Simulation summary

Q: What does HSE06 give for tetragonal ordered Hf0.5Ti0.5Zr2Si2 (P4/m, No. 83) (ε_biax = +2% in the (001) plane)?
A: The average volume per atom is 18.4 Å3/atom.

Task: estimate the PET-OMAD-S+D3(BJ) (machine-learned potential) result for rhombohedral ScZnGaO4 (R3m, No. 160) (ε_biax = +1.2% in the (0001) plane).
Answer: average volume per atom 11.2 Å3/atom

Q: What does r2SCAN give for cubic Ag3TlTiS4 (P-43m, No. 215)?
A: The average volume per atom is 25.9 Å3/atom.

Task: estimate the vdW-DF-C09 result for orthorhombic CaScIrPt (Amm2, No. 38).
Answer: average volume per atom 18.7 Å3/atom

Q: What does r2SCAN give for rhombohedral Ba2IrNiZn6 (R-3m, No. 166) ([1-100] axis strained uniaxially by -1%)?
A: The average volume per atom is 21.5 Å3/atom.

Q: What does r2SCAN give for orthorhombic Ag2SnPbTe4 (Fmm2, No. 42)?
A: The average volume per atom is 36.5 Å3/atom.

Q: What does PBEsol give for tetragonal Ru3Co4Ga (P4/mmm, No. 123)?
A: The average volume per atom is 11.7 Å3/atom.

Task: estimate the MACE-MPA-0 (machine-learned potential) result for MgCoO2 (P4/mmm) (remark: not the ground state).
Answer: average volume per atom 10.0 Å3/atom

Task: estimate the PET-OMat-S+D3(BJ) (machine-learned potential) result for triclinic C36H32O4 (P-1, No. 2) (at p = 1 GPa).
Answer: average volume per atom 8.6 Å3/atom
In experiments on C36H32O4 (P-1) at ambient pressure, the volume is 9.75 Å³/atom (293 K, diffraction).

Q: What does EAM (force field) give for monoclinic Ta5Ag3 (C2/m, No. 12) (ε_biax = +0.8% in the (010) plane)?
A: The average volume per atom is 18.4 Å3/atom.

Q: What does r2SCAN give for monoclinic Fr3CuAg2As2 (C2/m, No. 12)?
A: The average volume per atom is 34.0 Å3/atom.

Task: estimate the PBEsol result for orthorhombic ordered Hf0.2Ti0.8N (Immm, No. 71).
Answer: average volume per atom 9.8 Å3/atom

Q: What does HISS+SOC give for cubic PdPt3In4 (Im-3m, No. 229) ([110] axis strained uniaxially by +1.5%)?
A: The average volume per atom is 17.4 Å3/atom.

Task: estimate the r2SCAN+rVV10 result for orthorhombic Cd4MgHgSe4Te2 (Pmm2, No. 25) (at p = 6 GPa).
Answer: average volume per atom 27.3 Å3/atom

Q: What does PBEsol give for tetragonal Sc2RuAu (P4/mmm, No. 123)?
A: The average volume per atom is 17.3 Å3/atom.

Q: What does PET-OMat-S (machine-learned potential) give for monoclinic TaMo2W3Al2 (C2, No. 5)?
A: The average volume per atom is 15.9 Å3/atom.